DFT results

BiSc(BO$_3$)$_2$ in R$\bar{3}$, #148
functional: Boltzmann equation in r²SCAN+rVV10
Wigner coherence term as a fraction of the total lattice thermal conductivity at room temperature (r2SCAN, Boltzmann transport): 9.55 %
ratio of largest to smallest principal lattice thermal conductivity at room temperature from the phonon Boltzmann equation at the r²SCAN level: 1.30
r2SCAN BTE phonon thermal conductivity κ$_{ph}$ in the direction of poorest heat conduction at room temperature: 4.06 W m-1 K-1
⟨Γ/ω⟩ (phonon BTE, r2SCAN, 300 K): 2.51 %
average lattice thermal conductivity at room temperature from the Boltzmann transport equation with r2SCAN: 4.86 W m-1 K-1

YPtSb (yttrium platinum antimonide) in F$\bar{4}$3m, #216
functional: Boltzmann equation in r²SCAN
Wigner coherence term as a fraction of the total lattice thermal conductivity at room temperature (r2SCAN, Boltzmann transport): 1.14 %
ratio of largest to smallest principal lattice thermal conductivity at room temperature from the phonon Boltzmann equation at the r²SCAN level: 1.00
r2SCAN BTE phonon thermal conductivity κ$_{ph}$ in the direction of poorest heat conduction at room temperature: 4.18 W m-1 K-1
⟨Γ/ω⟩ (phonon BTE, r2SCAN, 300 K): 1.27 %
orientationally averaged κ$_{lat}$ at room temperature from r2SCAN: 4.18 W m-1 K-1

barium calcium oxide BaCa$_5$O$_6$ in C2/m, #12
functional: Boltzmann equation in r²SCAN
Wigner coherence term as a fraction of the total lattice thermal conductivity at room temperature (r2SCAN, Boltzmann transport): 16.63 %
ratio of largest to smallest principal lattice thermal conductivity at room temperature from the phonon Boltzmann equation at the r²SCAN level: 1.42
r2SCAN BTE phonon thermal conductivity κ$_{ph}$ in the direction of poorest heat conduction at room temperature: 2.35 W m-1 K-1
r2SCAN average phonon linewidth-to-frequency ratio at room temperature: 3.5 %
orientationally averaged κ$_{lat}$ at room temperature from r2SCAN: 2.9 W m-1 K-1

1T-tin diselenide in P$\bar{3}$m1, #164
functional: Boltzmann equation in r²SCAN+rVV10
Wigner coherence term as a fraction of the total lattice thermal conductivity at room temperature (r2SCAN, Boltzmann transport): 1.07 %
ratio of largest to smallest principal lattice thermal conductivity at room temperature from the phonon Boltzmann equation at the r²SCAN level: 6.48
r2SCAN BTE phonon thermal conductivity κ$_{ph}$ in the direction of poorest heat conduction at room temperature: 1.49 W m-1 K-1
⟨Γ/ω⟩ (phonon BTE, r2SCAN, 300 K): 1.54 %
average lattice thermal conductivity at room temperature from the Boltzmann transport equation with r2SCAN: 6.95 W m-1 K-1
observed: thermal conductivity = 6.9 W/(m K) (single crystal, in the basal plane, 300 K, laser flash)

Ca2SiS4 in Pnma
functional: Boltzmann equation in r²SCAN
Wigner coherence term as a fraction of the total lattice thermal conductivity at room temperature (r2SCAN, Boltzmann transport): 8.20 %
ratio of largest to smallest principal lattice thermal conductivity at room temperature from the phonon Boltzmann equation at the r²SCAN level: 1.94
minimum over directions of the r2SCAN lattice thermal conductivity (LTC) at room temperature: 2.63 W m-1 K-1
⟨Γ/ω⟩ (phonon BTE, r2SCAN, 300 K): 1.40 %
average lattice thermal conductivity at room temperature from the Boltzmann transport equation with r2SCAN: 3.85 W m-1 K-1

copper zinc gallium telluride CuZn$_2$GaTe$_4$ in I$\bar{4}$2m, #121
functional: Boltzmann equation in r²SCAN
Wigner coherence term as a fraction of the total lattice thermal conductivity at room temperature (r2SCAN, Boltzmann transport): 1.07 %
ratio of largest to smallest principal lattice thermal conductivity at room temperature from the phonon Boltzmann equation at the r²SCAN level: 1.01
r2SCAN BTE phonon thermal conductivity κ$_{ph}$ in the direction of poorest heat conduction at room temperature: 12.13 W m-1 K-1
⟨Γ/ω⟩ (phonon BTE, r2SCAN, 300 K): 1.00 %
average lattice thermal conductivity at room temperature from the Boltzmann transport equation with r2SCAN: 12.22 W m-1 K-1

Cu2GeSeS2 in Imm2
functional: Boltzmann equation in r²SCAN
Wigner coherence term as a fraction of the total lattice thermal conductivity at room temperature (r2SCAN, Boltzmann transport): 2.12 %
r2SCAN average phonon linewidth-to-frequency ratio at room temperature: 3.1 %

mercury cadmium telluride HgCd$_4$Te$_5$ in R3m, #160
functional: Boltzmann equation in r²SCAN+rVV10
Wigner coherence term as a fraction of the total lattice thermal conductivity at room temperature (r2SCAN, Boltzmann transport): 7.63 %
ratio of largest to smallest principal lattice thermal conductivity at room temperature from the phonon Boltzmann equation at the r²SCAN level: 1.52
r2SCAN BTE phonon thermal conductivity κ$_{ph}$ in the direction of poorest heat conduction at room temperature: 1.02 W m-1 K-1
⟨Γ/ω⟩ (phonon BTE, r2SCAN, 300 K): 4.55 %
average lattice thermal conductivity at room temperature from the Boltzmann transport equation with r2SCAN: 1.38 W m-1 K-1

rubidium vanadium oxide RbV$_3$O$_8$ in P2$_1$/m, #11
functional: Boltzmann equation in r²SCAN+rVV10
Wigner coherence term as a fraction of the total lattice thermal conductivity at room temperature (r2SCAN, Boltzmann transport): 17.57 %
ratio of largest to smallest principal lattice thermal conductivity at room temperature from the phonon Boltzmann equation at the r²SCAN level: 2.23
r2SCAN BTE phonon thermal conductivity κ$_{ph}$ in the direction of poorest heat conduction at room temperature: 1.15 W m-1 K-1
⟨Γ/ω⟩ (phonon BTE, r2SCAN, 300 K): 2.53 %
average lattice thermal conductivity at room temperature (r2SCAN+rVV10): 1.97 W m-1 K-1

BaSb$_2$O$_6$ (barium antimonate) in P$\bar{3}$1m, #162
functional: Boltzmann equation in r²SCAN
Wigner coherence term as a fraction of the total lattice thermal conductivity at room temperature (r2SCAN, Boltzmann transport): 2.26 %
ratio of largest to smallest principal lattice thermal conductivity at room temperature from the phonon Boltzmann equation at the r²SCAN level: 2.61
r2SCAN BTE phonon thermal conductivity κ$_{ph}$ in the direction of poorest heat conduction at room temperature: 4.03 W m-1 K-1
⟨Γ/ω⟩ (phonon BTE, r2SCAN, 300 K): 0.93 %
orientationally averaged κ$_{lat}$ at room temperature from r2SCAN: 8.37 W m-1 K-1

Zr$_3$GeO$_8$ in I$\bar{4}$2m, #121
functional: Boltzmann equation in r²SCAN
Wigner coherence term as a fraction of the total lattice thermal conductivity at room temperature (r2SCAN, Boltzmann transport): 11.00 %
ratio of largest to smallest principal lattice thermal conductivity at room temperature from the phonon Boltzmann equation at the r²SCAN level: 1.27
r2SCAN BTE phonon thermal conductivity κ$_{ph}$ in the direction of poorest heat conduction at room temperature: 3.82 W m-1 K-1
r2SCAN average phonon linewidth-to-frequency ratio at room temperature: 2.3 %
average lattice thermal conductivity at room temperature from the Boltzmann transport equation with r2SCAN: 4.52 W m-1 K-1

Li2GeO3 in C2/c
functional: Boltzmann equation in r²SCAN
Wigner coherence term as a fraction of the total lattice thermal conductivity at room temperature (r2SCAN, Boltzmann transport): 12.63 %
ratio of largest to smallest principal lattice thermal conductivity at room temperature from the phonon Boltzmann equation at the r²SCAN level: 1.68
r2SCAN BTE phonon thermal conductivity κ$_{ph}$ in the direction of poorest heat conduction at room temperature: 4.38 W m-1 K-1
⟨Γ/ω⟩ (phonon BTE, r2SCAN, 300 K): 3.11 %
orientationally averaged κ$_{lat}$ at room temperature from r2SCAN: 6.29 W m-1 K-1

holmium chromium oxide Ho$_3$CrO$_6$ in R$\bar{3}$, #148
functional: Boltzmann equation in r²SCAN
Wigner coherence term as a fraction of the total lattice thermal conductivity at room temperature (r2SCAN, Boltzmann transport): 2.29 %
⟨Γ/ω⟩ (phonon BTE, r2SCAN, 300 K): 1.22 %

magnesium tin oxide MgSn$_2$O$_3$ in Cmcm, #63
functional: Boltzmann equation in r²SCAN+rVV10
Wigner coherence term as a fraction of the total lattice thermal conductivity at room temperature (r2SCAN, Boltzmann transport): 2.74 %
ratio of largest to smallest principal lattice thermal conductivity at room temperature from the phonon Boltzmann equation at the r²SCAN level: 5.17
r2SCAN BTE phonon thermal conductivity κ$_{ph}$ in the direction of poorest heat conduction at room temperature: 2.27 W m-1 K-1
⟨Γ/ω⟩ (phonon BTE, r2SCAN, 300 K): 2.37 %
average lattice thermal conductivity at room temperature (r2SCAN+rVV10): 6.8 W m-1 K-1

SrZrSe$_3$ (strontium zirconium selenide) in Pnma, #62
functional: Boltzmann equation in r²SCAN
Wigner coherence term as a fraction of the total lattice thermal conductivity at room temperature (r2SCAN, Boltzmann transport): 15.58 %
ratio of largest to smallest principal lattice thermal conductivity at room temperature from the phonon Boltzmann equation at the r²SCAN level: 2.97
minimum over directions of the r2SCAN lattice thermal conductivity (LTC) at room temperature: 0.84 W m-1 K-1
⟨Γ/ω⟩ (phonon BTE, r2SCAN, 300 K): 2.64 %
average lattice thermal conductivity at room temperature from the Boltzmann transport equation with r2SCAN: 1.43 W m-1 K-1

BaSbSe$_2$F in P$\bar{1}$, #2
functional: Boltzmann equation in r²SCAN+rVV10
Wigner coherence term as a fraction of the total lattice thermal conductivity at room temperature (r2SCAN, Boltzmann transport): 12.73 %
⟨Γ/ω⟩ (phonon BTE, r2SCAN, 300 K): 2.18 %
average lattice thermal conductivity at room temperature from the Boltzmann transport equation with r2SCAN: 1.11 W m-1 K-1